When cubic MgB6 (magnesium hexaboride) (Pm-3m) is calculated with GGA-PBEsol (remark: doubtful: the cell is unstable against strain in DFT), the elastic stiffness constant C11 is 434.3 GPa, the elastic stiffness constant C12 is 10.46 GPa and the elastic stiffness constant C44 is -19.54 GPa.
We ran SevenNet-l3i5 (machine-learned potential) on antiperovskite Ca3SnO (Pm-3m) (-0.75% biaxial strain in the (110) plane) and found that its average volume per atom is 23 Å^3/atom. In experiments on unstrained Ca3SnO (Pm-3m), the volume is 22.59 Å³/atom (diffraction).
When orthorhombic Cd4SeTeS2 (Amm2) (-0.8% equibiaxial strain in (100)) is calculated with GGA-PBEsol, the strain energy is 1.014 meV/atom and the mean in-plane stress (negative in compression) is -0.647 GPa.
When monoclinic HfSn4S8Se2 (C2/m) is calculated with HSE06+D3(BJ), the calculated band gap is 1.2 eV.
We ran MN12-SX on triclinic C12H8N2Te4 (P-1) and found that its calculated band gap is 0.0 eV.
We ran r2SCAN+D3(BJ)-ATM on tetragonal BaSr2Lu2O6 (I4/mmm) and found that its formation energy is -3.3 eV/atom.
We ran GGA-PBEsol on orthorhombic Y2Pt10Cd3Ga (Amm2) and found that its near-Fermi-level density of states (DOS, window half-width ≈ 0.4 eV) is 0.489 states/eV per atom.
When CuMn2NbO6 (R3) is calculated with HSE, the θD^el is 432.1 K.
We ran r²SCAN on rhombohedral CdSn4Se5 (R-3m) and found that its average volume per atom is 26 Å^3/atom.
When trigonal Na2CeN2 (P-3m1) is calculated with r2SCANh, the calculated direct band gap is 2.618 eV.
We ran r²SCAN on tetragonal Cd2SiO4 (cadmium orthosilicate) (I4/mmm) and found that its average volume per atom is 11 Å^3/atom.
When orthorhombic LiSb3O4Br2 (Amm2) is calculated with r2SCAN+D4, the reciprocal of the direction-averaged inverse hole effective mass is 0.833 m₀.
We ran MACE-MPA-0+D3(BJ) (machine-learned potential) on Ba3Ga3Si2SbO14 (P321) and found that its isotropic shear modulus μ (Hill approximation) is 44.92 GPa, its E_VRH is 116.6 GPa, its elastic stiffness constant C11 is 141.6 GPa, its elastic stiffness constant C12 is 64.21 GPa, its elastic stiffness constant C13 is 72.57 GPa and its elastic stiffness constant C33 is 170.1 GPa.
When tetragonal Sr2HfTiSe6 (P4mm) (at a pressure of 1 GPa) is calculated with r²SCAN, the lattice constant a is 5.080 Å, the unit-cell parameter c is 10.22 Å, the volumetric mass density is 5.509 g/cm^3, the mean nearest-neighbour (NN) spacing is 2.666 Å, the distance from hafnium to the closest atom in its first coordination shell is 2.489 Å and the longest Hf–X distance (X = first-shell neighbor) is 2.738 Å.
When Sr2CaBi2 (Cmc21) (+3% biaxial strain in the (001) plane) is calculated with GGA-PBEsol, the average volume per atom is 37 Å^3/atom.
When Cu4O3 (I41/amd) is calculated with r²SCAN, the average volume per atom is 12 Å^3/atom. In experiments on it, the volume is 12.09 Å³/atom (diffraction).
When monoclinic Sn (tin) (C2/m) is calculated with vdW-DF2, the average volume per atom is 44 Å^3/atom. Experiment gives Sn (I41/amd) a volume of 27.05 Å³/atom (diffraction).
We ran PET-OMat-S (machine-learned potential) on tetragonal ordered Mo0.125W0.875 (P4/mmm) and found that its formation energy is 0.0 eV/atom.
When hexagonal Au2Sn3 (P6_3/mmc) is calculated with SCAN, the near-Fermi-level density of states (DOS, window half-width ≈ 0.2 eV) is 0.402 states/eV per atom.
When triclinic C5H5NTe3 (P-1) is calculated with HSE06+D3(BJ), the calculated band gap is 0.8 eV.
When rhombohedral Zn2SnSiO6 (R3) is calculated with vdW-DF (remark: doubtful), the reciprocal of the direction-averaged inverse hole effective mass is 4.037 m₀.
When trigonal Al3Cu3SeS5 (P31m) is calculated with HSE, the formation energy is -0.8 eV/atom.
When AlVO4 (Cmcm) is calculated with r²SCAN, the average volume per atom is 11 Å^3/atom.
When orthorhombic MnAu2Ga (Pmmm) is calculated with r²SCAN, the formation energy is -0.2 eV/atom.
We ran MGGAC on Al4CO4 (Cmc21) (+2.25% shear strain between [010] and [100]) (remark: doubtful) and found that its reciprocal of the direction-averaged inverse hole effective mass is 6.678 m₀.
We ran r2SCAN+D3(BJ) on tetragonal Hf4O4TeS3 (I4mm) (I4mm site ordering, fraction of unlike pairs = 43%) and found that its configurational energy relative to the ordered I4mm structure containing 57% unlike pairs is -0.013 meV/atom.
When Na2CdSiSe4 (I-42m) is calculated with GGA-PBEsol, the static relative permittivity is 8.
We ran GGA-PBEsol on YAgSe2 (C2/m) and found that its static relative permittivity is 15.
When rhombohedral CdPb3S3Se (R3m) is calculated with HSE, the calculated band gap is 1.1 eV.
We ran SCAN on cubic NbVBr6 (Fm-3m) (at a pressure of 3 GPa) and found that its near-Fermi-level density of states (DOS, window half-width ≈ 0.2 eV) is 0.479 states/eV per atom, its spin polarization P close to the Fermi level is -97.85 % and its maximum spin magnetic moment on a single atom is 2.523 Bohr magnetons.
We ran r²SCAN on Zr4TiN5 (R-3m) and found that its formation energy is -2.0 eV/atom.
We ran HSE12s on tetragonal Th2FeSnN2As2 (P-4m2) and found that its net magnetic moment μ is 0.3 μ_B/atom.